{"compound": "CsAuBr6", "space_group": "R-3", "method": "PET-MAD-S 1.6 (machine-learned potential)", "atomic volume [Å^3/atom]": 33.5}
{"compound": "K4ZnSb2", "space_group": "R-3m", "system": "-1% biaxial strain in the (10-10) plane", "method": "r2SCAN+D4", "atomic volume [Å^3/atom]": 41.7}
{"compound": "HfNb2Mo", "space_group": "P4/mmm", "system": "+4.5% shear strain between [001] and [100]", "method": "HSE06", "density of states within about 0.2 eV of the Fermi energy [states/eV per atom]": 0.910, "Fermi velocity averaged over the Fermi surface [10⁵ m/s]": 4.873, "strain energy Es [meV/atom]": 2.803, "shear stress [GPa]": 1.588}
{"compound": "P (elemental phosphorus)", "space_group": "R-3m", "system": "at 2 GPa", "method": "r2SCAN+D3(BJ)", "atomic volume [Å^3/atom]": 22.1, "measured": "P (Cmce) at ambient pressure: volume 19.03 Å³/atom (293 K, diffraction)"}
{"compound": "TaVWSi6", "space_group": "Fmm2", "method": "rSCAN", "enthalpy of formation [eV per atom]": -0.34}
{"compound": "Ga4PN2Sb", "space_group": "Pm", "method": "r2SCAN", "wavenumber of the lowest-lying optical phonon at the Brillouin zone centre (negative if imaginary) [cm⁻¹]": 67.90}
{"compound": "Au2HgPbTe4", "space_group": "I-42m", "method": "PBEsol", "enthalpy of formation [eV per atom]": -0.03}
{"compound": "ordered Sn0.25Si0.25Ge0.5", "space_group": "P3m1", "system": "at 1.5 GPa", "method": "PET-OMat-S (machine-learned potential)", "atomic volume [Å^3/atom]": 25.2}
{"compound": "Mg6CdZnO8", "space_group": "P4/mmm", "method": "r2SCAN", "atomic volume [Å^3/atom]": 10.0}
{"compound": "Ag2BrCl", "space_group": "Cmmm", "method": "MVS", "calculated band gap [eV]": 1.99}
{"compound": "CdGeTeO6", "space_group": "P312", "method": "BEEF-vdW", "calculated direct band gap [eV]": 2.071}
{"compound": "Bi3SbS3Te3", "space_group": "Pm", "method": "LDA", "calculated band gap [eV]": 0.38}
{"compound": "Y2SiTe", "space_group": "I41/amd", "system": "on the lattice of Y2SiSe", "method": "PBEsol", "density of states within about 0.2 eV of the Fermi energy [states/eV per atom]": 0.214}
{"compound": "MnSnN2", "space_group": "I-42d", "method": "HSE06", "remark": "not the ground state", "net magnetization [μB per atom]": 1.25}
{"compound": "chalcopyrite ZnGeAs2", "space_group": "I-42d", "system": "-2% uniaxial strain along [100]", "method": "PBEsol", "remark": "without LO-TO splitting", "ω_max(Γ) [cm⁻¹]": 270, "measured": "unstrained ZnGeAs2 (I-42d): highest zone-centre phonon 276 cm⁻¹ (room-temperature micro-Raman)"}
{"compound": "SnZnSe2", "space_group": "Cm", "method": "PET-OMAD-S (machine-learned potential)", "enthalpy of formation [eV per atom]": -0.43}
{"compound": "Sc3In2AlN6", "space_group": "P-3m1", "method": "PBEsol", "elastic stiffness constant C13 [GPa]": 102.8, "elastic stiffness constant C33 [GPa]": 399.2, "elastic stiffness constant C44 [GPa]": 98.85, "νH": 0.261, "speed of sound (longitudinal, polycrystalline) [km s⁻¹]": 7.851, "S-wave velocity of the polycrystalline material [km s⁻¹]": 4.463}
{"compound": "alpha-Ti", "space_group": "P63/mmc", "system": "+4.5% shear strain between [11-20] and [1-100]", "method": "r2SCAN", "density of states within about 0.2 eV of the Fermi energy [states/eV per atom]": 1.006, "Fermi velocity averaged over the Fermi surface [10⁵ m/s]": 2.997, "strain energy Es [meV/atom]": 6.024, "shear stress [GPa]": 2.257}
{"compound": "TiRu2PtAl2", "space_group": "Cmmm", "method": "r2SCAN", "atomic volume [Å^3/atom]": 13.9}
{"compound": "FeNi5", "space_group": "P-62m", "method": "PBEsol+SOC", "net magnetization [μB per atom]": 0.96}
{"compound": "BaCaSnO4", "space_group": "Cmcm", "method": "PBEsol", "remark": "without LO-TO splitting", "ω_max(Γ) [cm⁻¹]": 757}
{"compound": "TaRu2Cu", "space_group": "I-4m2", "system": "on the lattice of TaRu2Pt", "method": "PBEsol+SOC", "net magnetization [μB per atom]": 0.08}
{"compound": "ScBa2TaO6", "space_group": "Amm2", "system": "on the lattice of ScPb2TaO6", "method": "sX-LDA", "calculated direct band gap [eV]": 2.689, "measured": "unstrained ScBa2TaO6 (Fm-3m): band gap 4.66 eV (powder, diffuse reflectance)"}
{"compound": "Sr2AgZn", "space_group": "Amm2", "method": "PET-OMAD-S (machine-learned potential)", "enthalpy of formation [eV per atom]": -0.21}
{"compound": "WNbMo6", "space_group": "Amm2", "method": "r2SCAN", "crystal density [g/cm^3]": 11.11, "mean nearest-neighbour distance [angstrom]": 2.738, "cell parameter a [angstrom]": 4.478, "b [angstrom]": 6.334, "length of lattice vector c [angstrom]": 8.981, "average of the 8 shortest interatomic distances from the W site [angstrom]": 2.746}
{"compound": "NiSi (nickel monosilicide)", "space_group": "Pmmn", "system": "+3% shear strain between [010] and [100]", "method": "PBEsol", "wavenumber of the lowest-lying optical phonon at the Brillouin zone centre (negative if imaginary) [cm⁻¹]": 175.3}
{"compound": "Ca2Al7GaO14", "space_group": "P1", "method": "SevenNet-0 (machine-learned potential)", "enthalpy of formation [eV per atom]": -2.98}
{"compound": "ordered ZnSiP0.5As1.5", "space_group": "C2", "system": "+1% biaxial strain in the (001) plane", "method": "GW (G0W0@r2SCAN)", "calculated band gap [eV]": 1.76}
{"compound": "Ge4PbC3", "space_group": "P3m1", "system": "on the lattice of Ge4SnC3", "method": "PBEsol", "wavenumber of the lowest-lying optical phonon at the Brillouin zone centre (negative if imaginary) [cm⁻¹]": 48.85}
{"compound": "Zr2TaRh9", "space_group": "P-3m1", "method": "r2SCAN+SOC", "calculated band gap [eV]": 0.00}
{"compound": "Y3NiLi2Al3", "space_group": "P-62m", "method": "PBEsol", "enthalpy of formation [eV per atom]": -0.31}
{"compound": "TaTi3Si2Ge2", "space_group": "Pmmm", "method": "MACE-MPA-0 (machine-learned potential)", "wavenumber of the lowest-lying optical phonon at the Brillouin zone centre (negative if imaginary) [cm⁻¹]": 20.90}